Calculated properties

At the PBEsol level, WPd3Cu2(1 1 0) surface [P4/mmm] (5.9 Å thick layer) shows a calculated band-gap energy of 0.00 eV. At the TASK level, the (010) surface of RuAl2 [Fddd] (8.0 Å film) shows a calculated band-gap energy of 0.00 eV. Experimentally, bulk RuAl2 (Fddd) has a band gap of 0.3 eV (polycrystal, 95% dense, Arrhenius fit of resistivity above 500 K).